Simulation summary

* tetragonal CeAl4 in I4/mmm: SevenNet-l3i5 (machine-learned potential) volume 20.3 Å³/atom
* monoclinic Sn2CGe in Cm: PBE volume 22.4 Å³/atom
* monoclinic CuCr2O3 in C2/m: PBEsol volume 10.0 Å³/atom
* tetragonal GeWTe8 in P422: PBEsol volume 30.8 Å³/atom
* monoclinic Al5BN3P3 in Cm: LDA volume 13.5 Å³/atom
* trigonal titanium dioxide in P3_121, (0001) biaxial strain, ε = -2%: GFN1-xTB (tight binding) (remark: doubtful) volume 16.7 Å³/atom; vs experiment: unstrained TiO2 (P42/mnm): volume 10.39 Å³/atom (300 K, diffraction)
* Cs2CdSeSO6 in R3m, at 4.5 GPa: LDA volume 16.0 Å³/atom
* ZrGeSi2O8 in I-4: MACE-MPA-0 (machine-learned potential) volume 9.9 Å³/atom
* tetragonal SRO in I4/mcm, +2.4% uniaxial deformation along [100]: MACE-MPA-0 (machine-learned potential) volume 12.6 Å³/atom; vs experiment: unstrained SrRuO3 (Pnma): volume 12.08 Å³/atom (diffraction)
* monoclinic CoPtGeSi in Pm: PET-OMat-S (machine-learned potential) volume 14.4 Å³/atom
* CsCl-type ruthenium aluminide, (111) biaxial strain, ε = +2%: rev-vdW-DF2 volume 13.9 Å³/atom; vs experiment: unstrained RuAl (Pm-3m): volume 13.39 Å³/atom (diffraction)
* rhombohedral PbAl2SnO6 in R32: MACE-MPA-0 (machine-learned potential) volume 11.1 Å³/atom
* Mn2AsBr in P3m1, at 2 GPa: rVV10 volume 21.8 Å³/atom
* triclinic Be10ZnCdO12 in P1, (010) biaxial strain, ε = +3%: MACE-MPA-0 (machine-learned potential) volume 8.5 Å³/atom
* RuAl2 in P4/mmm: revPBE volume 17.3 Å³/atom
* Ni2MnGa in Fm-3m, +4.5% biaxial strain in the (111) plane: MACE-MPA-0 (machine-learned potential) volume 13.2 Å³/atom
* trigonal Hf2GeO6 in P-3m1: PBEsol volume 10.1 Å³/atom
* MgGeO3 in Cm: PET-OMat-S+D3(BJ) (machine-learned potential) volume 10.9 Å³/atom; vs experiment: MgGeO3 (C2/c): volume 10.88 Å³/atom (293 K, diffraction)
* tetragonal aluminum tantalate in P-4m2: PBE volume 10.0 Å³/atom; vs experiment: AlTaO4 (C2/m): volume 11.73 Å³/atom (diffraction)
* BaSi6N8 in Imm2, +1% biaxial strain in the (100) plane: PBE volume 12.4 Å³/atom
* tetragonal InGa2PSb2 in I-4m2: PBEsol volume 27.4 Å³/atom
* trigonal SiGe in P3m1: SCAN volume 21.3 Å³/atom
* HoMn6Sn6 in P6/mmm: PBE volume 17.7 Å³/atom
* rhombohedral BVSi2 in R3m, at 2 GPa: PBE volume 12.3 Å³/atom